First-principles data

Cl2FLa [R3m], at 4 GPa
functional: HSE06+D3
a-axis lattice constant: 4.117 angstrom
lattice constant c: 17.50 angstrom
calculated density: 4.438 g/cm3
nearest-neighbor distance averaged over all atoms: 2.656 angstrom
minimum first-shell distance around La: 2.377 angstrom
maximum first-shell La–neighbour separation r_max: 2.377 angstrom

C3H6N8 [P-1], at 4 GPa
functional: r²SCAN+D3(BJ)
a-axis lattice constant: 5.874 angstrom
b: 6.763 angstrom
lattice constant c: 7.691 angstrom
calculated density: 2.047 g/cm3
nearest-neighbor distance averaged over all atoms: 1.165 angstrom
minimum first-shell distance around C: 1.304 angstrom

C6H4S4 [P21/c], at 4.5 GPa
functional: r²SCAN+D3(BJ)
a-axis lattice constant: 12.93 angstrom
b: 3.574 angstrom
lattice constant c: 17.10 angstrom
calculated density: 2.151 g/cm3
nearest-neighbor distance averaged over all atoms: 1.302 angstrom
minimum first-shell distance around C: 1.076 angstrom

Be2F5K [C2]
functional: DFT-HSE06
a-axis lattice constant: 8.067 angstrom
b: 4.505 angstrom
lattice constant c: 6.073 angstrom
calculated density: 2.294 g/cm3
nearest-neighbor distance averaged over all atoms: 1.674 angstrom
conventional-cell β: 93.80 deg

NbW8 [I4/mmm], (001) biaxial strain, ε = -3%
functional: DFT-r2SCAN
a-axis lattice constant: 9.270 angstrom
lattice constant c: 3.262 angstrom
calculated density: 18.52 g/cm3
nearest-neighbor distance averaged over all atoms: 2.711 angstrom
minimum first-shell distance around W: 2.696 angstrom
maximum first-shell W–neighbour separation r_max: 2.742 angstrom

Pd3Ti [Pmmn], (001) biaxial strain, ε = -1.5%
functional: DFT-r2SCAN
a-axis lattice constant: 4.367 angstrom
b: 5.451 angstrom
lattice constant c: 4.931 angstrom
calculated density: 10.39 g/cm3
nearest-neighbor distance averaged over all atoms: 2.704 angstrom
minimum first-shell distance around Pd: 2.699 angstrom

La3LuSSeTe2 [Pm]
functional: DFT-PBEsol
a-axis lattice constant: 7.359 angstrom
b: 4.207 angstrom
lattice constant c: 7.538 angstrom
calculated density: 7.200 g/cm3
nearest-neighbor distance averaged over all atoms: 2.883 angstrom
conventional-cell β: 108.8 deg

CHfN4Nb4 [R3m]
functional: DFT-PBEsol
a-axis lattice constant: 3.128 angstrom
lattice constant c: 38.15 angstrom
calculated density: 9.523 g/cm3
nearest-neighbor distance averaged over all atoms: 2.192 angstrom

tetragonal perovskite strontium stannate, (001) biaxial strain, ε = +1.5%
functional: DFT-HSE06
a-axis lattice constant: 5.761 angstrom
lattice constant c: 8.137 angstrom
calculated density: 6.256 g/cm3
nearest-neighbor distance averaged over all atoms: 2.167 angstrom
minimum first-shell distance around O: 2.034 angstrom
maximum first-shell O–neighbour separation r_max: 2.074 angstrom
observed: unstrained SrSnO3 (orthorhombic, Pnma): density = 6.56 g/cm³ (powder, X-ray density)

Ba5Bi2OSe [P4/mmm]
functional: DFT-r2SCAN
a-axis lattice constant: 5.213 angstrom
lattice constant c: 12.63 angstrom
calculated density: 5.805 g/cm3
nearest-neighbor distance averaged over all atoms: 3.144 angstrom

Mn6STe5 [R3], -0.8% [11-20] uniaxial strain
functional: DFT-HSE06
a-axis lattice constant: 7.071 angstrom
lattice constant c: 19.82 angstrom
calculated density: 5.836 g/cm3
nearest-neighbor distance averaged over all atoms: 2.766 angstrom
minimum first-shell distance around Te: 2.829 angstrom
maximum first-shell Te–neighbour separation r_max: 3.047 angstrom

Sb2Se2Te [R-3m], -1% [11-20] uniaxial strain
functional: HSE06+D3
a-axis lattice constant: 4.088 angstrom
lattice constant c: 29.80 angstrom
calculated density: 6.151 g/cm3
nearest-neighbor distance averaged over all atoms: 2.849 angstrom
minimum first-shell distance around Te: 3.121 angstrom
maximum first-shell Te–neighbour separation r_max: 3.125 angstrom
observed: unstrained Sb2Se2Te (hexagonal, R-3m): a = 4.12, c = 29.5 Å (single crystal, approximate, end of single-phase solid solution range)

Fe2MgO9Sr3 [P-3m1], (0001) biaxial strain, ε = -1.5%
functional: DFT-r2SCAN
a-axis lattice constant: 5.336 angstrom
lattice constant c: 6.724 angstrom
calculated density: 5.438 g/cm3
nearest-neighbor distance averaged over all atoms: 2.004 angstrom
minimum first-shell distance around Fe: 1.784 angstrom
maximum first-shell Fe–neighbour separation r_max: 1.925 angstrom

AsIn6N2P3 [P3m1]
functional: DFT-r2SCAN
a-axis lattice constant: 3.983 angstrom
lattice constant c: 19.72 angstrom
calculated density: 5.421 g/cm3
nearest-neighbor distance averaged over all atoms: 2.368 angstrom

C6H8N2O2 [P21/c], at 4 GPa
functional: r²SCAN+D3(BJ)
a-axis lattice constant: 3.606 angstrom
b: 8.591 angstrom
lattice constant c: 8.493 angstrom
calculated density: 1.793 g/cm3
nearest-neighbor distance averaged over all atoms: 1.159 angstrom
minimum first-shell distance around N: 1.285 angstrom
observed: C6H8N2O2 (P21/c): a = 3.997, b = 8.918, c = 8.925 Å (single crystal, 173 K, single-crystal X-ray diffraction, on the paper's own axes)

Pd6SbTe2 [I4mm], (001) biaxial strain, ε = -1%
functional: DFT-r2SCAN
a-axis lattice constant: 4.083 angstrom
lattice constant c: 20.55 angstrom
calculated density: 9.845 g/cm3
nearest-neighbor distance averaged over all atoms: 2.701 angstrom
minimum first-shell distance around Sb: 2.797 angstrom
maximum first-shell Sb–neighbour separation r_max: 2.888 angstrom